| formula | symmetry | case | functional | remark | result | measured |
|---|---|---|---|---|---|---|
| AlSb | P42/mnm | (101) surface, 11.3 Å film | PBEsol | - | ionization energy 4.96 eV | AlSb (phase not stated): ionisation energy = 5.22 eV (photothreshold) |
| In3NP2 | Imm2 | (100) surface, 7.9 Å film | HSE06 | - | electron affinity 4.07 eV | - |
| Au4Ag3Bi | Pmma | Cd substituting for Au (site 1 of 2), 1 in 16 | r2SCAN | - | density of states within about 0.4 eV of the Fermi level 0.271 states/eV per atom | - |
| VTi2O6(100) surface | Pnnm, no. 58 | 4.7 Å thick | HSE06 | - | surface energy 0.90 J/m² | - |
| Ni2CoTa(100) surface | I-4m2, no. 119 | 5.4 Å thick | r2SCAN | - | mean distance to the nearest neighbour 2.475 Å; distance between the film's outermost nuclei 3.603 Å; shortest distance between two atoms 2.431 Å | - |
| GaV2C(11-20) surface | R3m, no. 160 | 4.3 Å thick | PBEsol | - | mean distance to the nearest neighbour 2.085 Å; distance between the film's outermost nuclei 2.980 Å; shortest distance between two atoms 1.904 Å | - |
| VRh2Pt | Ama2 | (100) surface, 4.3 Å film | MS1 | doubtful: it includes the strain energy of another functional's geometry | surface energy 2.33 J/m² | - |
| metacinnabar (HgS) | - | vanadium dopant on a Hg site, 1 of 27 replaced | optPBE-vdW | doubtful: the moment doesn't fit the electron count, so bands are partly filled on this k-mesh | net spin moment of the cell 2.25 μB; largest spin moment on one atom 1.792 μB | - |
| YAB (Al3YB4O12) | - | Ge_B center (site 1 of 2), 1 of 8 replaced | HSE06 | - | lattice constant a 9.405 Å; lattice constant c 7.225 Å; mean distance from the doped site to its 3 nearest neighbours 1.733 Å; change in volume per atom 2.760 % | - |
| Ni3Sn-type AlLa3 | P6_3/mmc, no. 194 | - | PBEsol | - | density of states within about 0.2 eV of the Fermi level 1.160 states/eV per atom | - |
| Be3Ba3AsP2H3 | R3, no. 146 | - | SevenNet-l3i5 (machine-learned potential) | - | transverse speed of sound in a polycrystal 2.582 km/s; elastic Debye temperature 326.7 K | - |
| MgPd5Al4 | P4/mmm | - | HSEsol | - | density of states within about 0.2 eV of the Fermi level 0.295 states/eV per atom | - |
| In6Zr5Mg | P-1, no. 2 | V_Zr^0 center (next to 8 In, 1 Mg and 3 Zr), 24-atom host supercell | r2SCAN+SOC | - | density of states within about 0.4 eV of the Fermi level 0.530 states/eV per atom | - |
| ordered Si0.5Ge0.5(010) surface | P2_1/m, no. 11 | H-capped slab of thickness 7.8 Å | LAK | - | ionization energy 4.80 eV | - |
| ZrHfCN | I-4m2, no. 119 | - | r2SCAN | - | density of states within about 0.2 eV of the Fermi level 0.220 states/eV per atom | - |
| Zn6Ag6Sr | C2/m, no. 12 | Zn_Ag^0 center (site 2 of 3), 26-atom host supercell | AM05 | - | density of states within about 0.4 eV of the Fermi level 0.311 states/eV per atom | - |
| SrRh2Ga2 | P4/nmm | (100) surface, 4.3 Å film | HSE06 | - | calculated band gap 0.00 eV | - |
| MgGa2Al2 | I4/mmm | neutral Mg-on-Al antisite, 45-atom cell | r2SCAN+SOC | doubtful | density of states within about 0.4 eV of the Fermi level 0.253 states/eV per atom | - |
| CoUBa2S6 | Fm-3m, no. 225 | V_U^0 center, 40-atom host supercell | HSE06 | - | net spin moment of the cell 0.014 μB; largest spin moment on one atom 0.002 μB | - |
| SnPb5Te6(010) surface | C2/m, no. 12 | 13.6 Å thick | BEEF-vdW | - | calculated smallest direct gap 0.804 eV | - |
| Ru2Ge3 | P-4c2 | Tc substituting for Ru (site 1 of 3), 1 in 16 | N12 | - | calculated widest gap near the Fermi level 0.254 eV; calculated gap between filled and empty levels 0.000 eV | undoped Ru2Ge3 (tetragonal (high-temperature), P-4c2): band gap = 0.34 eV (high-temperature phase, from resistivity, resistivity vs temperature) |
| In2S2Se(001) surface | C2/c, no. 15 | 6.0 Å thick | HSE06 | - | calculated smallest direct gap 1.878 eV | - |
| GaPdRhMg | F-43m, no. 216 | V_Rh^0 center, relative to the pure elements, supercell of 32 atoms | r2SCAN+D3(BJ) | - | formation energy 1.31 eV | - |
| delta′-NbN | - | - | PBEsol | - | volume 10.4 Å³ per atom | volume = 10.55 Å³/atom (diffraction) |
| bct Sn(101) surface | I4/mmm, no. 139 | 7.7 Å thick | PBEsol | - | work function 3.85 eV | Sn (I41/amd): work function = 4.43 eV (contact potential difference) |
| ordered Hf0.5Zr0.5S0.75Se1.25 | P1, no. 1 | As_Se center (site 4 of 5), 1 of 10 replaced | r2SCAN+D3(BJ) | - | lattice constant a 3.703 Å; lattice constant b 6.436 Å; lattice constant c 12.67 Å; mean distance from the doped site to its 3 nearest neighbours 2.664 Å; change in volume per atom -1.071 % | - |
| B2 W0.5Mo0.5 | - | Ta_W center, 1 of 16 replaced | r2SCAN+SOC | - | substitution energy -0.72 eV | - |
| CdAuKS2(010) surface | P2/c, no. 13 | 21.4 Å thick | PBEsol | - | surface energy 0.47 J/m² | - |
| Pb2SeTe | I41/amd | (110) surface, 8.9 Å film | LDA | doubtful: it includes the strain energy of another functional's geometry | surface energy 0.38 J/m² | - |
| In3Ti2 | P4/m, no. 83 | Zr_Ti center, 1 of 12 replaced | HSE06 | - | substitution energy -0.53 eV | - |
| CoNb(10-10) surface | P6_3/mmc, no. 194 | 4.3 Å thick | PBEsol+SOC | - | density of states within about 0.2 eV of the Fermi level 1.474 states/eV per atom; largest spin moment on one atom 0.786 μB; largest orbital moment on one atom, in size 0.045 μB | - |
| Pb2Sn2SeTe3 | R-3m | neutral Se vacancy, 32-atom cell | r2SCAN | - | mean outward shift of the defect site's first shell of neighbours -0.057 Å; largest shift of a host atom 0.095 Å | - |